{"compound": "orthorhombic YScO3", "space_group": "Pnma", "method": "r²SCAN", "remark": "without LO-TO splitting", "highest Γ-point phonon frequency [cm^-1]": 667}
{"compound": "baddeleyite-type TiO2", "space_group": "P21/c", "experiment": "TiO2 (rutile, P42/mnm): highest zone-centre phonon 826 cm⁻¹ (Raman)", "method": "r²SCANh", "remark": "without LO-TO splitting", "highest Γ-point phonon frequency [cm^-1]": 812}
{"compound": "RbLuYSbO6", "space_group": "C2", "method": "r²SCAN0", "remark": "without LO-TO splitting", "highest Γ-point phonon frequency [cm^-1]": 754}
{"compound": "tetragonal MgAl2GeAs4", "space_group": "I-4", "method": "r²SCANh", "remark": "without LO-TO splitting", "highest Γ-point phonon frequency [cm^-1]": 361}